Crystal, Space group, Case, Theory, Remark, top zone-centre optical mode [1/cm], expt.
Al5CoLa, P4/mmm, -, hybrid DFT (HSE06), without LO-TO splitting, 389, -
Ga2In2AsP2Sb, P2, under an applied pressure of 1.5 GPa, SevenNet-l3i5 (machine-learned potential), without LO-TO splitting, 318, -
HfTaMo4, Cmmm, -, PET-MAD-S 1.6 (machine-learned potential), without LO-TO splitting, 261, -
NiNb5, P4/mmm, -, hybrid DFT (HSE06), without LO-TO splitting, 233, -
ZnBaCO3F2, P63/m, -, DFT-PBEsol, without LO-TO splitting, 1446, -
Ba2SrS3, P-3m1, -, DFT-PBEsol, without LO-TO splitting, 246, -
L10 FeNi, -, ε_biax = +0.5% in the (110) plane, DFT (r2SCAN), without LO-TO splitting, 304, -
CaSnWO6, P312, -, hybrid DFT (HSE06), without LO-TO splitting, 803, -
TiPt2S3Se3, Cm, "-2.25% biaxial strain in the (001) plane, other dimensions held", rVV10, without LO-TO splitting, 390, -
PbSnBa2O6, C2/m, under uniaxial strain of -1% in the [100] direction, MACE-MPA-0 (machine-learned potential), without LO-TO splitting, 644, -
CrCaF6, R-3m, -, DFT (r2SCAN), without LO-TO splitting, 650, -
GaSc2YN4, Cmmm, "ε_biax = -2.4% in the (001) plane, all other strains zero", PET-OMat-S (machine-learned potential), without LO-TO splitting, 633, -
AuNb, Pmma, lattice parameters set to NbPt values, DFT-PBEsol, without LO-TO splitting, 236, -
CaO, -, -, DFT-PBEsol, without LO-TO splitting, 274, highest zone-centre phonon 311 cm⁻¹
C5Sn3, R3m, -, DFT (r2SCAN), without LO-TO splitting, 954, -
SrBa5Te2Se4, C2/m, -, DFT-PBEsol, without LO-TO splitting, 150, -
AgSeF6, Fm-3m, lattice parameters set to AgTeF6 values, DFT (LDA), without LO-TO splitting, 420, -
Zn2La2AsSbO2, P4mm, "ε_biax = +2.4% in the (001) plane, all other strains zero", DFT (r2SCAN), without LO-TO splitting, 388, -
Si4GeC3, P-43m, ε_biax = +0.8% in the (001) plane, DFT (r2SCAN), without LO-TO splitting, 659, -
Be2Mg2SeTe3, P-4m2, -, DFT-PBEsol, without LO-TO splitting, 482, -
monoclinic SnCu2S3, -, +1% axial strain along [001] at fixed cross-section, DFT-PBEsol, without LO-TO splitting, 342, -
CsCl2, C2/m, -, hybrid DFT (HSE06), without LO-TO splitting, 431, -
CuAu-ordered CuInTe2, P-4m2, -, DFT-PBEsol, without LO-TO splitting, 177, -
SiGeN2O, P1, -0.75% biaxial strain in the (001) plane, DFT-PBEsol, without LO-TO splitting, 938, -